Computed values

trigonal Ga₆NP₄As (space group P3m1), 5 GPa; r2SCAN meta-GGA; average volume per atom 18.2 Å³ per atom
monoclinic PdPt₄ (space group C2/m), -1% axial strain in the [010] direction; EAM (force field); average volume per atom 14.9 Å³ per atom
rhombohedral Sb₄S₃ (space group R3̄m), biaxial ε_∥ = +2%, (0001) plane; rev-vdW-DF2; average volume per atom 26.4 Å³ per atom
Sc9Al3N2 (space group P-3m1), at 16 GPa; r2SCAN meta-GGA; average volume per atom 16.3 Å³ per atom
cubic PbSnS₃ (space group Pm3̄m), 12 GPa; SevenNet-0 (machine-learned potential); average volume per atom 22.0 Å³ per atom
orthorhombic CsAgZnSe₂ (space group Cmme); DFT (PBEsol); average volume per atom 28.1 Å³ per atom
Sn4Ge2S3Te3 (space group P3m1); DFT (PBEsol); average volume per atom 25.4 Å³ per atom
V5Se4 (space group I4/m), at 12 GPa; PET-OMat-S (machine-learned potential); average volume per atom 14.7 Å³ per atom
hexagonal SnSe (space group P6₃mc); TM; average volume per atom 33.2 Å³ per atom [experimental value: SnSe (Fm-3m): volume = 27.27 Å³/atom (diffraction)]
TaNb2VO10 (space group Cm), at 2 GPa; PET-OMAD-S+D3(BJ) (machine-learned potential); average volume per atom 12.5 Å³ per atom
C8H6N2O2Te4 (space group P-1), at 8 GPa; rVV10; average volume per atom 11.4 Å³ per atom
Ba2SrSb2 (space group P-3m1); HSE12; average volume per atom 42.7 Å³ per atom
rhombohedral CS₁₄ (space group R3̄m), 6 GPa; PBEsol+D3(BJ); average volume per atom 18.3 Å³ per atom [experimental value: CS14 (R-3m) at ambient pressure: volume = 25.30 Å³/atom (diffraction)]
monoclinic CoAgCu₆ (space group P2/m); SevenNet-l3i5 (machine-learned potential); average volume per atom 12.6 Å³ per atom
tetragonal Co₃CuAl₄ (space group P4/mmm), +2.4% axial strain in the [100] direction; r2SCAN meta-GGA; average volume per atom 11.7 Å³ per atom
Ta4Nb7 (space group P-1); r2SCAN meta-GGA; average volume per atom 18.0 Å³ per atom